Within MS-B86bl, SrPbAs in Cmcm, #63 (remark: doubtful: it includes the strain energy of another functional's geometry) is found to have a formation energy from the elements of -0.57 eV per atom.

HfIr2B2 in I4/mmm, #139 was studied in DFT-HSE06, where its theoretical VBM–CBM gap equals 0.00 eV.

In3AlGa2Sb6 in P31m, #157 was studied in AM05, where its formation energy from the elements equals -0.08 eV per atom.

Within DFT-HSE06, Ag2ZnSnS4 in I-42m (+1.5% biaxial strain in the (001) plane, other dimensions held) is found to have a theoretical VBM–CBM gap of 1.35 eV.

CdNbPd2 in P4/mmm, #123 was studied in BEEF-vdW, where its c13 equals 102.2 GPa, its c33 equals 178.7 GPa, its c44 equals 69.80 GPa, its Poisson's ratio (Hill) equals 0.320, its longitudinal sound velocity vl (polycrystalline) equals 4.493 km/s and its shear sound speed (polycrystalline) equals 2.313 km/s.

Within r2SCAN+rVV10, BaPbSO6 in P312, #149 is found to have a formation energy from the elements of -1.54 eV per atom.

Within SG4, TiVMoPt in F-43m, #216 is found to have a min. optical phonon freq. at Γ (imag. as negative) of 162.1 1/cm.

Within DFT-HSE06, Mo3Ag in Immm, #71 is found to have a formation energy from the elements of 0.55 eV per atom.

Within HISS, LiHg2TlS4 in I-42m is found to have a hole conductivity effective mass (directional harmonic mean) of 0.380 mₑ.

Within DFT-PBEsol, Sr2Cu3Al in Cm, #8 is found to have a formation energy from the elements of -0.04 eV per atom.

Within DFT-r2SCAN, GaIn3As4 in P2/m, #10 is found to have a min. optical phonon freq. at Γ (imag. as negative) of 34.89 1/cm.

Al4P3As in R3m, #160 (P = 2 GPa) was studied in DFT-r2SCAN, where its volume equals 20.6 A^3/atom.

Within DFT-PBEsol, defect chalcopyrite MnGa2Se4 (-3.6% biaxial strain in (001), no Poisson relaxation) (remark: without LO-TO splitting) is found to have a highest Γ-point phonon frequency of 266 1/cm. In the lab, unstrained MnGa2Se4 (I-4) shows a highest zone-centre phonon of 255.3 cm⁻¹ (single crystal, 295 K, polarised Raman).

Within DFT-r2SCAN, ScAlN2 in I4_1/amd, #141 is found to have a min. optical phonon freq. at Γ (imag. as negative) of 82.96 1/cm.

Within mBJ, SrCaPb2TeSe3 in Pm, #6 is found to have a theoretical VBM–CBM gap of 2.12 eV.

Within SevenNet-0 (machine-learned potential), Zr2Co2NiIr in C2/m, #12 is found to have a formation energy from the elements of -0.47 eV per atom.

BeZn3SeTe3 in R3m, #160 was studied in PET-MAD-S 1.6+D3(BJ) (machine-learned potential), where its c44 equals 26.29 GPa, its Poisson's ratio (Hill) equals 0.282, its longitudinal sound velocity vl (polycrystalline) equals 4.043 km/s, its shear sound speed (polycrystalline) equals 2.229 km/s and its Debye temperature from elastic wave velocities equals 252.1 K.

Within DFT-PBEsol, ZrGeO4 in Cmmm is found to have a min. optical phonon freq. at Γ (imag. as negative) of 122.6 1/cm, a direction-averaged optical dielectric constant of 4.936 and a n_avg (long-wavelength limit, mean over directions) of 2.222.

Cd3Pt4In in I4/mmm was studied in DFT-HSE06, where its volume equals 17.1 A^3/atom.

Sr2MnO3 in Immm (+0.5% uniaxial strain along [010]) was studied in DFT-r2SCAN (remark: without LO-TO splitting), where its highest Γ-point phonon frequency equals 520 1/cm.

Within DFT-HSE06, MgHg2S3 in Immm, #71 is found to have a density of states within about 0.2 eV of the Fermi energy of 0.115 states/eV per atom.

MgCu2SiS2Se2 in Fmm2, #42 was studied in r2SCAN+D3(BJ) (remark: doubtful: it includes the strain energy of another functional's geometry), where its formation energy from the elements equals -0.75 eV per atom.

Nb3CN2 in Amm2, #38 was studied in optPBE-vdW, where its theoretical VBM–CBM gap equals 0.00 eV.

Bi4Se3O4 in Amm2, #38 (-2.4% (010) biaxial strain) was studied in DFT-HSE06, where its volume equals 19.1 A^3/atom.